Within rev-vdW-DF2, a sheet of In2SeS (two layers, parallel, S over In) is found to have a binding energy per unit area between the two layers of 0.250 J/m2.
Within r²SCAN+rVV10, a 2D slab of ClCrS is found to have a calculated band-gap energy of 2.14 eV.
Within MACE-MPA-0 (machine-learned potential), Gd4BiSbO4 (Pmmn) (2 + 2 superlattice) is found to have a bulk elastic modulus of 74 GPa.
Within DFT-PBEsol, CZr4 (Pm-3m, #221) is found to have a mean atomic volume of 19.2 Å3/atom.
zeta-C3Ta4 was studied in DFT (LDA), where its near-Fermi-level density of states (DOS, window half-width ≈ 0.4 eV) equals 0.260 states/eV per atom.
Within SevenNet-l3i5 (machine-learned potential), AuPdV (Pmmm, #47) (1 + 1 superlattice) is found to have a heat of formation of -0.14 eV atom⁻¹.
HfTiPd6 (P4/mmm) (1 + 1 superlattice) was studied in PET-OMat-S (machine-learned potential), where its heat of formation equals -0.76 eV atom⁻¹.
Within MACE-MPA-0 (machine-learned potential), LiNi3 (Pm-3m, #221) is found to have a bulk elastic modulus of 131 GPa.
BaPtInGe2 (I4mm) was studied in HISS, where its calculated band-gap energy equals 0.00 eV.
Cs5KSbAs (P-6m2) (1 + 1 superlattice) was studied in DFT (LDA) (remark: doubtful: it includes the strain energy of another functional's geometry), where its heat of formation equals -0.47 eV atom⁻¹.
Within DFT (r2SCAN), La2Y2GePTe2 (Cmm2) (2 + 2 superlattice) is found to have a heat of formation of -1.54 eV atom⁻¹.
Within MS-PBEl, Hf2RhRu (P4/mmm, #123) (1 + 1 superlattice) (remark: doubtful: it includes the strain energy of another functional's geometry) is found to have a heat of formation of -0.87 eV atom⁻¹.
Within AM05, AlK2RhS3Se (Cm, #8) (1 + 1 superlattice) (remark: doubtful: it includes the strain energy of another functional's geometry) is found to have a heat of formation of -0.90 eV atom⁻¹.
When B2Ta (P6/mmm) is measured, the volume is 8.98 Å³/atom (diffraction). Within DFT-PBEsol, hexagonal B2Ta is found to have a mean atomic volume of 9.0 Å3/atom.
Mg2CoCd3 (R-3m) was studied in hybrid DFT (HSE06), where its net magnetic moment μ equals 0.31 Bohr magnetons per atom.
Within DFT-PBEsol, Ag2Al4CoNi (Pmmm, #47) is found to have a mass per unit volume of 6.693 g/cm^3, an avg. NN distance rNN of 2.543 Å, a unit cell dimension a of 2.872 Å, a unit-cell edge length b of 5.761 Å, a unit cell dimension c of 6.617 Å and a mean Ag–neighbor distance (14 nearest neighbors) of 2.891 Å.
Within DFT (r2SCAN), CsSnClBr2 (Amm2) is found to have a direction-averaged hole mass mh (harmonic mean) of 0.045 m0.
BrPbSr (R-3m, #166) was studied in DFT-PBEsol, where its mass per unit volume equals 6.221 g/cm^3, its avg. NN distance rNN equals 3.055 Å, its unit cell dimension a equals 4.800 Å and its mean Sr–neighbor distance (7 nearest neighbors) equals 3.264 Å.
Ni2Pd2Au (Pmmn) (2 + 2 superlattice) was studied in DFT (r2SCAN) (remark: doubtful: it includes the strain energy of another functional's geometry), where its heat of formation equals 0.04 eV atom⁻¹.
BiCd2In2SbSe2 (Pm, #6) (2 + 2 superlattice) was studied in DFT (r2SCAN), where its mass per unit volume equals 5.931 g/cm^3, its avg. NN distance rNN equals 2.725 Å, its unit cell dimension a equals 9.047 Å, its unit-cell edge length b equals 4.559 Å, its unit cell dimension c equals 12.80 Å and its β angle of the conventional unit cell equals 90.58 degrees.
AuPd2Sn (Fm-3m, #225) was studied in PET-MAD-S 1.6 (machine-learned potential), where its heat of formation equals -0.37 eV atom⁻¹.
Experimentally, BaMoO4 (I41/a) has an optical gap of 4.5 eV (scheelite, powder, ball-milled 5 h at 500 rpm, crystallite size 24 nm, UV-Vis absorption). scheelite-type BaMoO4 (I41/a, #88) was studied in MS2, where its calculated band-gap energy equals 4.44 eV.
Within DFT (r2SCAN), AlCo2Cu2GaRu2 (P4mm, #99) (2 + 2 superlattice) is found to have a net magnetic moment μ of 0.55 Bohr magnetons per atom.
HfZrRh2Pd2Ag2 (Pmmm) (1 + 1 superlattice) was studied in DFT (r2SCAN), where its near-Fermi-level density of states (DOS, window half-width ≈ 0.4 eV) equals 0.305 states/eV per atom.